Computed values

L12 CrPt3 [Pm-3m, no. 221] ((110) biaxial strain, ε∥ = +2.25%, ε⊥ = 0) was studied in PET-OMat-S (machine-learned potential), where its lowest optical phonon at the zone centre (negative if imaginary) equals 98.61 cm⁻¹.
CaN4Sn2Sr [P4mm, no. 99] was studied in r2SCAN0, where its volume equals 15.8 Å³ per atom.
Within DD-RSH-CAM, BiLi2Rb [Pmmn, no. 59] is found to have a calculated band gap of 1.01 eV.
ordered GeSe0.5Te0.5 [R3m, no. 160] ((0001) plane strained biaxially by +1%) was studied in rev-vdW-DF2, where its strain normal to the (0001) plane equals -0.917 %.
Within OFR2, As2CsV [Fd-3m, no. 227] is found to have a formation energy of -0.32 eV per atom.
Within hybrid DFT (HSE06), KScSeTe [P1, no. 1] is found to have a calculated band gap of 1.89 eV.
BCu2GaSe4 [I-4, no. 82] was studied in DFT-PBEsol, where its elastic Debye temperature equals 324.9 K.
Within hybrid DFT (HSE06), MgMn2Sc3 [P4/mmm, no. 123] (remark: doubtful: it relaxed to a cell whose proportions differ from the given one's by over 8%) is found to have a bulk modulus of 58 GPa.
Within GW (G0W0@r2SCAN), Al2SiGeTe6 [Cm] is found to have a calculated band gap of 1.86 eV.
Within SevenNet-0+D3(BJ) (machine-learned potential), O6SbScSr2 [R-3, no. 148] is found to have a shear modulus (Hill average) of 26.61 GPa, a Young's modulus (Hill average) of 75.32 GPa, an elastic constant C11 of 229.2 GPa, an elastic constant C12 of 141.9 GPa, an elastic constant C13 of 89.21 GPa and an elastic constant C33 of 237.7 GPa.
zinc-blende cadmium selenide [F-43m, no. 216] ((110) plane strained biaxially by -1%) was studied in PET-OMat-S (machine-learned potential), where its volume equals 29.6 Å³ per atom. Experiment gives unstrained CdSe (P63mc) a volume of 28.05 Å³/atom (diffraction).
B2Fe2In [Cmmm, no. 65] was studied in DFT (r2SCAN) (remark: not the ground state), where its lowest optical phonon at the zone centre (negative if imaginary) equals 108.0 cm⁻¹.